Computed values

At the r2SCAN+rVV10 level, monoclinic Nb2PdS6 [C2/m, no. 12] shows a volume of 19.5 Å³ per atom.

According to r²SCAN, Zr6O2N [Pnnm] has a volume of 16.0 Å³ per atom.

According to r²SCAN, orthorhombic TiNbB2 [Amm2, no. 38] has a volume of 11.0 Å³ per atom.

At the r2SCAN+rVV10 level, InGaBi2 [I-42d] shows a volume of 34.6 Å³ per atom.

According to r2SCAN+rVV10, orthorhombic Pd6SnBi2 [Pnma, no. 62] has a volume of 17.8 Å³ per atom.

According to HSE06, triclinic AsTeSe2 [P1, no. 1] has a volume of 44.0 Å³ per atom.

At the r2SCAN+rVV10 level, triclinic ScMoO4 [P-1, no. 2] (non-spin-polarized) shows a volume of 11.4 Å³ per atom.

According to r²SCAN, tetragonal RuNbO4 [I41md, no. 109] has a volume of 11.2 Å³ per atom.

According to r²SCAN, rhombohedral YScS2 [R-3m, no. 166] has a volume of 19.4 Å³ per atom.

According to r2SCAN+rVV10, SrZn(OH)4·H2O [P-1] has a volume of 9.7 Å³ per atom.

According to r²SCAN, cubic CsCu3S3 [Pm-3n, no. 223] has a volume of 19.8 Å³ per atom.

At the r²SCAN level, Mg2Rh3Al [P-3m1] shows a volume of 14.1 Å³ per atom.

According to r²SCAN, hexagonal Zr5GeSb3 [P63/mcm, no. 193] has a volume of 21.2 Å³ per atom.

According to r²SCAN, wurtzite-derived Mg2SbN3 [Cmc21, no. 36] has a volume of 13.5 Å³ per atom.

At the r²SCAN level, RhAs [Pnma] shows a volume of 15.6 Å³ per atom. In experiments on RhAs (Pnma), the volume is 15.09 Å³/atom (diffraction).

According to r2SCAN+U, monoclinic HfV3O9 [Cc, no. 9] has a volume of 13.7 Å³ per atom.